Sc$_{11}$Mg$_4$Hf$_5$As$_{20}$ [I4/m] by DFT-r2SCAN -> ΔE$_f$ -1.30 eV/atom
Zn$_5$Al$_{18}$O$_{32}$ [R3m] by DFT-HSE06 -> ΔE$_f$ -2.87 eV/atom
Be$_2$SiS$_4$ [I$\bar{4}$] by r²SCAN+rVV10 -> theoretical E$_g$ 2.89 eV
Cu$_{12}$Zn$_6$ZrGe$_5$Se$_{24}$ [C2] by DFT-HSE06 -> theoretical E$_g$ 1.02 eV
NbCu3Po4 [P-43m] by DFT-r2SCAN -> theoretical E$_g$ 0.86 eV
RbNi$_{15}$N$_3$ [Cmmm] by DFT-r2SCAN -> K$_0$ 77 GPa
W5Si3-type pentavanadium trisilicide by DFT-r2SCAN -> average volume per atom 12.8 Å3/atom; vs observed: volume 13.21 Å³/atom (diffraction)
PrB$_2$C$_2$ [P4/mbm] by DFT-r2SCAN -> modulus of rigidity 126 GPa, E-modulus 306 GPa
AgAl$_5$S$_8$ [R$\bar{3}$m] by r²SCAN+rVV10 -> mass density 3.22 g cm⁻³, energy relative to competing phases 0 meV per atom, cohesive energy E$_c$ 4.48 eV/atom; vs observed: Ag0.5Al2.5S4 (alloy, spinel, Fd-3m): density 3.26 g/cm³ (X-ray density)
InGeSe [R-3m] by r²SCAN+rVV10 -> ΔE$_f$ -0.43 eV/atom
Ag$_{13}$Zn$_2$(010) [P$\bar{1}$] by DFT-r2SCAN (remark: on (010), O next to Zn, H to Ag) -> dissociation barrier of adsorbed H$_2$O (r2SCAN) 1.15 eV, r2SCAN activation energy for H$_2$O dissociation from the gas phase 0.68 eV, H$_2$O dissociation TS energy (r2SCAN) 0.68 eV
LiTh2N3 [Immm], (110) surface by DFT-r2SCAN -> surface energy σ 0.98 J/m²
TaTeSe [Cm] by r²SCAN+D4 -> K$_0$ 38 GPa
ordered In$_{0.5}$Ga$_{0.5}$N(010) [Pmc2$_1$] by DFT-r2SCAN -> surface energy σ 1.64 J/m²
NbWB(311) [Fmmm] by DFT-r2SCAN -> vacuum work function 4.47 eV
Ag2GeTe3 [Cc], (20-1) surface by r²SCAN+rVV10 (remark: may be polar) -> surface energy σ 0.50 J/m²
ordered TbSe$_{0.5}$S$_{0.5}$(01$\bar{1}$2) [R3m] by RPBE (remark: on the Tb side of (01−12), next to Tb) -> RPBE activation energy for N$_2$* dissociation 1.72 eV, RPBE activation energy for N$_2$ dissociation from the gas phase 0.50 eV, E$_{ads}$(dissociated N$_2$, adjacent fragments, RPBE) -2.70 eV, RPBE transition-state energy for N$_2$ dissociation 0.50 eV
beta-tellurium(IV) oxide by r²SCAN+D4 -> modulus of rigidity 19 GPa, E-modulus 48 GPa; vs observed: TeO2 (P41212): Young's modulus 45 GPa; TeO2 (amorphous): shear modulus 20.6 GPa (298 K, ultrasonic)
V$_6$Cr$_3$H [P1], non-spin-polarized by DFT-r2SCAN -> ΔE$_f$ 0.01 eV/atom
BiReO4 [C2/c] by DFT-r2SCAN -> mass density 9.56 g cm⁻³, energy relative to competing phases 53 meV per atom, total density of states (TDOS) at E$_F$ 0.34 per eV per atom
Zr$_4$AlPb$_2$N$_2$ [P6$_3$/mmc] by DFT-r2SCAN -> mass density 7.87 g cm⁻³, cohesive energy E$_c$ 5.61 eV/atom, total density of states (TDOS) at E$_F$ 0.399 per eV per atom
Pt$_3$CuAg$_2$ [P$\bar{3}$m1] by DFT-r2SCAN -> mass density 15.72 g cm⁻³, energy relative to competing phases 5 meV per atom, cohesive energy E$_c$ 4.56 eV/atom, total density of states (TDOS) at E$_F$ 0.38 per eV per atom
Cs2Ag2TeS [Pmma] by HSE06+D3 -> theoretical E$_g$ 1.81 eV
Ta$_3$AuC$_2$As [P2$_1$/m] by DFT-PBEsol -> modulus of rigidity 70 GPa, E-modulus 189 GPa